First-principles data

MACE-MPA-0 (machine-learned potential) gives TiTa₇ (P4/mmm) a volume of 18.1 Å3/atom. r2SCAN predicts that Cs₂CdGeTe₄ (I-42m) has a volume of 39.6 Å3/atom. SevenNet-l3i5 (machine-learned potential) gives Tl₂SnBr₆ (Fm-3m) a volume of 34.9 Å3/atom. HSE06 gives Ca2ZnNSb (P21/m) (-0.5% biaxial strain in the (100) plane) a volume of 21.9 Å3/atom. PET-OMAD-S (machine-learned potential) gives BaTiSe3 (P63/mmc) (+1% uniaxial strain along [0001]) a volume of 24.9 Å3/atom. rev-vdW-DF2 gives In₂GaSe₂S (P3m1) a volume of 27.0 Å3/atom. PBEsol predicts that WTiCrC3 (P-6m2) (P-6m2 order with 0% unlike pairs) has a volume of 9.6 Å3/atom. MS2 gives NiAs-type niobium monosulfide (P6₃/mmc) (at 2.5 GPa) a volume of 15.5 Å3/atom. Measurements on NbS (P63/mmc) at ambient pressure find a volume of 15.42 Å³/atom (diffraction). HSE06+D3(BJ) predicts that C₃H₂₀N₄O₁₀ (Fmm2) (at 4 GPa) has a volume of 7.1 Å3/atom. Experiment gives C3H20N4O10 (Fmm2) at ambient pressure a volume of 8.10 Å³/atom (diffraction). CHGNet 0.3.0 (machine-learned potential) gives D019 Fe₃Ga (+1.5% biaxial strain in the (0001) plane) a volume of 12.3 Å3/atom. In experiments on unstrained Fe3Ga (Pm-3m), the volume is 12.67 Å³/atom (diffraction). PBEsol predicts that V₂MoSi₂ (P4/mbm) has a volume of 13.2 Å3/atom. PET-OMat-S (machine-learned potential) predicts that corundum-type vanadium(III) oxide (R-3c) has a volume of 10.7 Å3/atom. In experiments on it, the volume is 9.88 Å³/atom (diffraction). PBEsol+D3(BJ) gives Zn₂SeTe (P-4m2) a volume of 24.2 Å3/atom. PBEsol predicts that Hf₅TaC₆ (C2/m) has a volume of 12.0 Å3/atom. vdW-DF3-opt1 predicts that HfZr₃Zn₂Al₆ (R3m) has a volume of 16.9 Å3/atom. PBEsol gives NbRuCoAl (F-43m) a volume of 13.7 Å3/atom.